First-principles data

[r2SCAN+D3(BJ)-ATM] Hf2ZrS2Se2Te2 (C2/m): volume per atom = 27.1 Å^3/atom
[TASK] Cd2Hg2SeTe3 (R3m): hole eff. mass (directional harmonic avg.) = 0.091 m₀
[PBEsol] CdZnSi2Sb2P2 (C2): longitudinal wave speed c_L in a polycrystal = 4.857 km s⁻¹, transverse sound velocity v_t of the polycrystalline aggregate = 2.677 km s⁻¹, θ_D^el = 308.9 K
[HSE06] TiZn2 (P-62m) (remark: doubtful: the average over energy may be far from the value at the Fermi level itself, and can even change the other way): density of states N(E) averaged over approximately E_F ± 0.2 eV = 0.208 states/eV per atom
[r2SCAN] yttrium oxyselenide (P-3m1), uniaxial [11-20] strain of -1%: lowest zone-center optical phonon frequency (negative if imaginary) = 139.0 cm^-1, lattice thermal conductivity at room temperature, averaged over x, y and z = 15.45 W m-1 K-1, κ_lat ⊥ c at room temperature = 16.28 W m-1 K-1, lattice contribution to the c-axis thermal conductivity at room temperature = 13.78 W m-1 K-1, mean κ_lat of the monoisotopic crystal at room temperature = 16.12 W m-1 K-1
[AM05] Li2PtIn (F-43m): volume per atom = 15.5 Å^3/atom
[SOGGA] Al5P3O3 (Pmm2): lowest zone-center optical phonon frequency (negative if imaginary) = 85.09 cm^-1
[HSE06] Pb6CdSTe6 (R3m): calculated bandgap energy = 0.95 eV
[HSE06] Y2TiIn2 (Immm): density of states N(E) averaged over approximately E_F ± 0.2 eV = 0.282 states/eV per atom, spin polarization near the Fermi level = 12.87 %, maximum local spin moment = 1.481 μB
[PBEsol] ZrPtGe (F-43m): hole eff. mass (directional harmonic avg.) = 0.393 m₀, VRH shear modulus G = 65.08 GPa, polycrystalline Young's modulus (Hill) = 171.9 GPa, elastic stiffness c11 = 224.8 GPa, elastic stiffness c12 = 127.3 GPa
[r2SCAN] KAgSe (P4/nmm), +1.8% shear, axes [001] and [110]: total energy per atom referenced to zero strain = 0.326 meV atom⁻¹, shear stress = 0.223 GPa
[rev-vdW-DF2] Cu3Au-type TiIr3: volume per atom = 14.3 Å^3/atom [observed: volume = 14.36 Å³/atom (diffraction)]
[PBEsol] CrAu3 (Pm-3m) (remark: without LO-TO splitting): highest Γ-point phonon frequency = 185 cm^-1
[r2SCAN+D3(BJ)] Sc2SbAsO6 (R3m): hole eff. mass (directional harmonic avg.) = 1.806 m₀
[SG4] ordered Hg0.5Cd0.5Se0.75Te0.25 (Pm) (remark: without LO-TO splitting): highest Γ-point phonon frequency = 187 cm^-1
[GAM] SrInO6I (P312): enthalpy of formation = -1.23 eV atom⁻¹